{"formula": "ordered In0.5Ga0.5N", "sg": "P3m1", "xc": "PBEsol", "calculated band gap [eV]": 0.30, "experiment": "In0.5Ga0.5N (alloy, wurtzite, P63mc): band gap = 1.75 eV (film, 295 K, optical absorption)"}
{"formula": "Hf2ZrRuN4", "sg": "Pmmm", "xc": "revTPSS", "density of states within about 0.2 eV of the Fermi level [states/eV per atom]": 0.338}
{"formula": "CrVO4", "sg": "Cmmm", "case": "-2% uniaxial strain along [001]", "xc": "PBE", "lattice constant a [Å]": 6.399, "lattice constant b [Å]": 6.472, "lattice constant c [Å]": 2.824, "density [g/cm³]": 4.740, "mean distance to the nearest neighbour [Å]": 1.908, "shortest distance from O to its first shell of neighbours [Å]": 1.908}
{"formula": "ordered Ga0.5Al0.5N", "sg": "P3m1", "xc": "B3LYP", "calculated band gap [eV]": 4.51}
{"formula": "Na5MnO4", "sg": "Pmn2_1", "case": "spins ferromagnetic", "xc": "PBE", "volume [Å³ per atom]": 13.9}
{"formula": "Bi3SbSe6", "case": "ultrathin sheet, +1% uniaxial strain in its plane, at right angles to a shortest lattice vector", "xc": "PBE0@PBE", "calculated smallest direct gap [eV]": 2.099}
{"formula": "wurtzite InP", "sg": "P63mc", "xc": "RPBE", "volume [Å³ per atom]": 27.1, "experiment": "InP (F-43m): volume = 25.03 Å³/atom (diffraction)"}
{"formula": "columbite-type SnO2", "case": "at 8 GPa", "xc": "PW91", "calculated band gap [eV]": 1.35, "experiment": "SnO2 (Pbcn): band gap = 3.74 eV (film, optical transmission)"}
{"formula": "4H-Au", "sg": "P6_3/mmc", "xc": "EAM (force field)", "lowest optical phonon at the zone centre (negative if imaginary) [cm⁻¹]": 34.07}
{"formula": "ordered In0.1Ga0.1Al0.8P", "sg": "Cm", "case": "on the lattice of InGaAl8As10", "xc": "PBE", "mean distance to the nearest neighbour [Å]": 2.481, "mean distance from the P site to its 4 nearest neighbours [Å]": 2.503}
{"formula": "BiNbO4", "sg": "Cmmm", "xc": "PBEsol", "lattice constant a [Å]": 7.172, "lattice constant b [Å]": 7.265, "lattice constant c [Å]": 3.215, "density [g/cm³]": 7.253, "mean distance to the nearest neighbour [Å]": 2.032, "shortest distance from O to its first shell of neighbours [Å]": 1.932, "experiment": "BiNbO4 (phase not stated): density = 7.297 g/cm³ (from XRD lattice parameters)"}
{"formula": "Th2Sn3Bi3", "sg": "R-3m", "case": "+3% uniaxial strain along [0001]", "xc": "PBEsol", "volume [Å³ per atom]": 27.9}
{"formula": "ordered Ge2.5Si0.5N4", "sg": "Pm", "case": "-2% uniaxial strain along [001]", "xc": "HSE06@PBE", "calculated band gap [eV]": 3.82}
{"formula": "ordered Ga0.4Al0.6P", "sg": "I-4m2", "case": "at 3 GPa", "xc": "PET-MAD-S 1.6 (machine-learned potential)", "volume [Å³ per atom]": 19.7}
{"formula": "V4SSeTe6", "sg": "P3m1", "xc": "rev-vdW-DF2", "density of states within about 0.4 eV of the Fermi level [states/eV per atom]": 0.637, "spin polarisation near the Fermi level [%]": -14.97, "largest spin moment on one atom [μB]": 0.863}
{"formula": "RhSi", "sg": "P2_1/c", "case": "-0.75% biaxial strain in the (001) plane", "xc": "PET-OMAD-S (machine-learned potential)", "energy relative to the unstrained cell [meV/atom]": 1.549, "mean in-plane stress, positive in tension [GPa]": -2.563}